{"formula": "orthorhombic NiZrSi3", "sg": "#65", "xc": "LDA", "mean density of states in a window of roughly ±0.2 eV centred on E_F [states/eV per atom]": 0.209}
{"formula": "tetragonal mercurous iodide", "sg": "#139", "case": "(001)-plane biaxial strain: -3%, cell clamped out of plane", "xc": "GW (G₀W₀@r2SCAN)", "calculated lowest direct band-gap energy E_dir [eV]": 2.995}
{"formula": "tetragonal Ru4Nb4CN3", "sg": "#107", "xc": "GGA-PBEsol", "mean density of states in a window of roughly ±0.4 eV centred on E_F [states/eV per atom]": 0.685}
{"formula": "orthorhombic silicon diselenide", "sg": "#72", "case": "at 6 GPa", "xc": "r2SCAN+D3(BJ)", "optical transition energy (median) [eV]": 6.171}
{"formula": "monoclinic PbBa4SeI2", "sg": "#10", "case": "(001) plane strained biaxially by -4.5%", "xc": "LAK", "E_strain [meV atom⁻¹]": 20.95, "mean in-plane stress σ_∥ (positive = tensile) [GPa]": -1.580}
{"formula": "Cu3ZnAl2", "sg": "Imma", "xc": "GGA-PBEsol", "E_f [eV per atom]": -0.18}
{"formula": "rhombohedral V2NbTaO6", "sg": "#146", "case": "ferromagnetic", "xc": "r²SCAN", "E_f [eV per atom]": -2.62}
{"formula": "monoclinic In2La2SeS5", "sg": "#8", "xc": "optPBE-vdW", "electron band mass [m₀]": 0.20}
{"formula": "rhombohedral Ag3Co4", "sg": "#166", "case": "+1.5% strain applied along the [11-20] axis", "xc": "EAM (force field)", "E_strain [meV atom⁻¹]": 1.241, "σ (uniaxial, tension positive) [GPa]": 1.879}
{"formula": "tetragonal AgSb2PSe2", "sg": "#119", "xc": "r²SCAN", "crystallographic density D_x [g/cm³]": 5.595, "mean nearest-neighbour (NN) spacing [Å]": 2.669, "unit-cell parameter a [Å]": 4.884, "lattice constant c [Å]": 13.44, "average of the 4 shortest interatomic distances from the Sb site [Å]": 2.686}
{"formula": "hexagonal Ga4MgSr", "sg": "#191", "xc": "PET-OMAD-S (machine-learned potential)", "lowest zone-centre optic mode frequency (negative when imaginary) [1/cm]": 71.22}
{"formula": "rhombohedral Al4ZnAs4S", "sg": "#160", "case": "(0001) plane strained biaxially by -3.6%", "xc": "LDA", "electron band mass [m₀]": 0.33}
{"formula": "ScNbO4", "sg": "P-4m2", "experiment": "ScNbO4 (monoclinic wolframite-type, P2/c): band gap 4.8 eV (powder, UV-vis diffuse reflectance)", "xc": "GW (G₀W₀@HSE06)", "calculated lowest direct band-gap energy E_dir [eV]": 3.728}
{"formula": "orthorhombic TiMg2PN4", "sg": "#42", "xc": "MACE-MPA-0 (machine-learned potential)", "bulk modulus K [GPa]": 139}
{"formula": "orthorhombic GaInNa2Se4", "sg": "#38", "xc": "WC", "remark": "doubtful", "hole eff. mass (directional harmonic avg.) [m₀]": 1.306}
{"formula": "WPt4Ag3", "sg": "I4/mmm", "case": "on the lattice of WPt4Cu3", "xc": "GGA-PBEsol", "calculated E_g [eV]": 0.00}